Calculated properties

Task: estimate the r²SCAN result for AuInSe$_2$ [#166].
Answer: net spin moment 0.00 μ_B/atom

Q: What does r²SCAN give for RhPSe [#61]?
A: The D$_{calc}$ is 7.00 g/cc, the formation energy ΔE$_{cp}$ relative to the most competing phases is 5 meV per atom and the energy of cohesion is 4.53 eV atom⁻¹.
When RhPSe (pyrite-type derivative) is measured, the density is 7.26 g/cm³ (298 K, ordered, X-ray density).

Q: What does r²SCAN give for Sr$_3$Hf$_2$O$_7$ [#68]?
A: The net spin moment is 0.00 μ_B/atom.

Q: What does r²SCAN give for Sc$_6$Ni$_2$Ru [#140]?
A: The volume is 19.2 Å^3/atom.

Task: estimate the r²SCAN result for La$_2$Ni$_4$Zn$_5$ [#69].
Answer: D$_{calc}$ 7.56 g/cc, formation energy ΔE$_{cp}$ relative to the most competing phases 51 meV per atom, energy of cohesion 3.40 eV atom⁻¹ and DOS at the Fermi level 0.51 per eV per atom

Q: What does r2SCAN+U give for MgMn5O8 [I-4m2] (remark: the magnetic order is undecided)?
A: The net spin moment is 0.36 μ_B/atom.

Task: estimate the r²SCAN result for Ba$_3$Ga(BO$_3$)$_3$ [#148].
Answer: calculated band gap E$_g$ 4.77 eV

Task: estimate the r²SCAN result for zinc-blende AlAs [F-43m].
Answer: net spin moment 0.00 μ_B/atom

Task: estimate the r2SCAN+DMFT at 600 K with a fixed double counting, paramagnetic result for V2Cr2C3 [C2/m].
Answer: paramagnetic DMFT band gap 0.0 eV, DMFT mass renormalization 1.29, Sommerfeld constant per formula unit calculated within DMFT 15.2 mJ/(mol K²), largest instantaneous local magnetic moment along one axis from DMFT 1.95 Bohr magnetons and maximum persistent local magnetic moment along one axis in the paramagnetic state (DMFT) 0.29 Bohr magnetons

Task: estimate the r²SCAN result for the (20$\bar{1}$) CaPd$_3$P$_2$ surface [#12].
Answer: surface energy 1.03 J/m²

Task: estimate the r²SCAN result for Ca$_2$PbSiN$_4$ [#121].
Answer: shear modulus μ 22 GPa and elastic modulus (E) 62 GPa

Task: estimate the r²SCAN result for the (001) γ-CuTi-type TiAg surface.
Answer: WF 3.62 eV

Q: What does r²SCAN give for the (100) Sc$_2$Au surface [#62]?
A: The surface energy is 1.47 J/m².

Task: estimate the r²SCAN result for Ti$_5$MoN$_6$ [#12].
Answer: bulk elastic modulus 307 GPa

Q: What does r²SCAN give for A15 V3Si [Pm-3n]?
A: The heat of formation is -0.51 eV atom⁻¹.
As measured, V3Si (Pm-3n) has a formation enthalpy of -163 kJ/mol (give or take 0.018, at 298.15 K, by fluorine combustion calorimetry).

Q: What does r²SCAN give for Mn$_3$Zn$_{11}$ [#71]?
A: The calculated band gap E$_g$ is 0.00 eV.